| compound | space group | case | functional | remark | result | expt. |
|---|---|---|---|---|---|---|
| tetragonal Ba₄Co₂Ag₂CN | I4/mmm, no. 139 | - | r2SCAN | - | D(E) averaged from about 0.4 eV below to about 0.4 eV above EF 0.510 states/eV per atom; highest zone-center phonon frequency of the computed cell 770.5 1/cm | - |
| Cu3In2Te2 | R-3m | - | r2SCAN | - | enthalpy of formation -0.02 eV/atom | - |
| FeCN2 | P-6m2 | - | PET-OMat-S (machine-learned potential) | - | enthalpy of formation 0.19 eV/atom | - |
| orthorhombic NiB (nickel monoboride) | Cmcm, no. 63 | - | PBEsol | - | lowest optical-branch frequency at the BZ center (negative for an imaginary mode) 207.8 1/cm | - |
| Na2CdSbH | P4/mmm | - | vdW-DF2 | - | lowest optical-branch frequency at the BZ center (negative for an imaginary mode) -170.8 1/cm | - |
| rhombohedral Be₅STe₄ | R3m, no. 160 | - | GFN1-xTB (tight binding) | - | cell volume per atom 20.2 Å3/atom | - |
| HfV3C4 | Pmm2 | - | r²SCAN+rVV10 | - | D(E) averaged from about 0.2 eV below to about 0.2 eV above EF 0.502 states/eV per atom | - |
| monoclinic HfZrS₄ | P2/m, no. 10 | - | HSE06+D3 | - | cell volume per atom 23.2 Å3/atom | - |
| RbKAs2F8 | C2 | - | PBEsol | - | enthalpy of formation -2.41 eV/atom | - |
| CaTlSbBr2Cl4 | C2 | - | r2SCAN | - | cell parameter a 7.210 angstrom; unit cell dimension b 12.27 angstrom; lattice parameter c 6.951 angstrom; mass per unit volume 3.610 g/cc; average nearest-neighbor distance ⟨dNN⟩ 2.769 angstrom; lattice parameter β (conventional cell) 92.06 deg | - |
| hexagonal Ti₃Al (trititanium aluminide) | P6₃/mmc, no. 194 | - | PBEsol | - | elastic tensor component C44 58.50 GPa; polycrystalline Poisson's ratio ν (Hill average) 0.289; polycrystalline P-wave velocity 6.767 km s⁻¹; transverse wave speed cT in a polycrystalline solid 3.688 km s⁻¹; Debye temperature (elastic) 485.1 K | C44 64.1 GPa (single crystal, rectangular parallelepiped resonance), Poisson's ratio 0.31 (polycrystal, 298 K), Debye temperature 495 K (polycrystal, calorimetric, specific heat) |
| orthorhombic Li₄CuNBr₂ | Immm, no. 71 | - | HISS | - | theoretical energy band gap 2.87 eV | - |
| monoclinic TiVTa₂C₄ | P2/m, no. 10 | - | PET-MAD-S 1.6 (machine-learned potential) | without LO-TO splitting | highest phonon wavenumber at q = 0 (without LO–TO splitting) 697 1/cm | - |
| monoclinic K₂CaIBr₃ | Cm, no. 8 | uniaxial strain ∥ [010]: +2% | MACE-MPA-0 (machine-learned potential) | - | cell volume per atom 36.9 Å3/atom | - |
| tetragonal Ti₂TaRh | P4/mmm, no. 123 | - | WC | - | D(E) averaged from about 0.2 eV below to about 0.2 eV above EF 0.951 states/eV per atom; ⟨vF⟩ 3.355 10⁵ m/s | - |
| cubic MnCo₂Al | Fm-3m, no. 225 | biaxially strained by +1.6% in the (001) plane, cell otherwise fixed | HSE12s | doubtful | lowest optical-branch frequency at the BZ center (negative for an imaginary mode) 162.9 1/cm | - |